{"formula": "Bi₂AuCuBa₄", "sg": "P4/mmm", "xc": "DFT-LDA", "computed smallest direct gap [eV]": 0.654}
{"formula": "Sr4CrFeO6", "sg": "C2/m", "case": "-1.6% uniaxial strain along [001]", "xc": "r²SCAN", "magnetic moment [μB/atom]": 0.00}
{"formula": "Zn₃PbSe₃Te", "sg": "Pmm2", "xc": "HSE", "computed band gap [eV]": 1.76}
{"formula": "NiPd₅Fe₆", "sg": "Immm", "xc": "GGA-PBEsol", "computed band gap [eV]": 0.00}
{"formula": "Zr₂LaNaO₆", "sg": "P4/mmm", "xc": "WC", "computed smallest direct gap [eV]": 3.295}
{"formula": "Sn₂AgAu₈", "sg": "C2/m", "xc": "GGA-PBEsol", "volume [Å³/atom]": 18.3}
{"formula": "fcc Xe", "sg": "Fm-3m", "xc": "HSE06+D3", "electron effective mass [m_e]": 0.45}
{"formula": "Al₄Pt₂W₂Nb", "sg": "C222", "case": "under 4 GPa pressure", "xc": "SG4", "volume [Å³/atom]": 15.1}
{"formula": "MgZn4SSe4", "sg": "R3m", "case": "-0.75% biaxial strain in the (10-10) plane", "xc": "HSE", "computed band gap [eV]": 2.61}
{"formula": "LaY5As6", "sg": "C2/m", "xc": "PET-MAD-S 1.6 (machine-learned potential)", "volume [Å³/atom]": 25.4}
{"formula": "Ce2Ir3PdSi4", "sg": "P-4m2", "xc": "LDA+U+SOC", "computed band gap [eV]": 0.00}
{"formula": "Co4NiAl5", "sg": "P4/mmm", "xc": "r2SCAN+rVV10", "volume [Å³/atom]": 11.3}
{"formula": "Pb₅Sn₃O₈", "sg": "Cm", "xc": "MACE-MPA-0 (machine-learned potential)", "lowest optical phonon at the zone centre (negative if imaginary) [cm⁻¹]": -80.34}
{"formula": "Co2Pt5Ir3Si5", "sg": "R3m", "xc": "r2SCAN+rVV10", "density of states within about 0.4 eV of the Fermi level [states/eV per atom]": 0.837}
{"formula": "wurtzite copper hydride", "case": "biaxially strained by -2.4% in the (0001) plane", "xc": "DFT-LDA", "volume [Å³/atom]": 7.3, "observed": "unstrained CuH (P63mc): volume 8.36 Å³/atom (diffraction)"}
{"formula": "BiMg₅Ga₂", "sg": "I4/mmm", "case": "biaxially strained by -0.8% in the (001) plane", "xc": "r²SCAN", "computed band gap [eV]": 0.00}
{"formula": "Ba₅Sb₂OTe", "sg": "P4/mmm", "xc": "MACE-MPA-0 (machine-learned potential)", "remark": "without LO-TO splitting", "highest zone-center phonon [cm-1]": 187}
{"formula": "Cu₄Zr₆TiY", "sg": "I4mm", "xc": "GGA-PBEsol", "formation energy [eV/atom]": -0.09}
{"formula": "USiS", "sg": "P4/nmm", "case": "+2.4% biaxial strain in the (001) plane", "xc": "GGA-PBEsol", "magnetic moment [μB/atom]": 0.58}
{"formula": "InAu₆Ba₂", "sg": "Fm3̄m", "xc": "r²SCAN", "remark": "doubtful", "density of states within about 0.2 eV of the Fermi level [states/eV per atom]": 0.237}
{"formula": "HfO3", "sg": "Cmcm", "case": "+1% biaxial strain in the (010) plane", "xc": "HSE06+D3(BJ)", "computed band gap [eV]": 5.23}
{"formula": "Co₃ZrHf₂", "sg": "P4/mmm", "xc": "vdW-DF-cx", "density of states within about 0.2 eV of the Fermi level [states/eV per atom]": 1.084, "spin polarisation near the Fermi level [%]": -14.09, "largest spin moment on one atom [μB]": 0.452}
{"formula": "Zn₃MgCdO₅", "sg": "P1", "case": "-1.2% axial strain in the [010] direction", "xc": "PET-OMAD-S (machine-learned potential)", "energy relative to the unstrained cell [meV/atom]": 0.531, "uniaxial stress, positive in tension [GPa]": -1.093}
{"formula": "cubic cesium lead bromide", "sg": "Pm3̄m", "case": "-0.5% axial strain in the [110] direction", "xc": "r²SCAN", "hole mass (harmonic mean over directions) [m_e]": 0.177, "energy relative to the unstrained cell [meV/atom]": 0.062, "uniaxial stress, positive in tension [GPa]": -0.081, "observed": "unstrained CsPbBr3 (Pnma): hole mass 0.24 m_e (single crystal, angle-resolved photoelectron spectroscopy)"}
{"formula": "Zr₂MoHfSi₄", "sg": "Pmmm", "xc": "GGA-PBEsol", "volume [Å³/atom]": 16.5}
{"formula": "CuNiSn", "sg": "P-62m", "xc": "r²SCAN", "computed band gap [eV]": 0.00}
{"formula": "Cs2Li2ZrSe4", "sg": "C222", "xc": "SevenNet-0+D3(BJ) (machine-learned potential)", "bulk modulus [GPa]": 20}
{"formula": "Pt₈Fe₃", "sg": "C2/m", "xc": "HSE", "density of states within about 0.4 eV of the Fermi level [states/eV per atom]": 0.413, "spin polarisation near the Fermi level [%]": -30.47, "largest spin moment on one atom [μB]": 3.756}
{"formula": "Hf₂S (dihafnium sulfide)", "sg": "P6₃/mmc", "case": "-2.4% axial strain in the [11̄00] direction", "xc": "r²SCAN", "remark": "doubtful", "density of states within about 0.2 eV of the Fermi level [states/eV per atom]": 0.451}
{"formula": "RuAc₂NaSe₆", "sg": "Fm3̄m", "xc": "HSE12s", "remark": "not the ground state", "magnetic moment [μB/atom]": 0.30}
{"formula": "In₂PSb", "sg": "P4̄m2", "xc": "r²SCAN", "formation energy [eV/atom]": 0.10}
{"formula": "ReCaF₆", "sg": "R3̄m", "xc": "GGA-PBEsol", "volume [Å³/atom]": 12.6}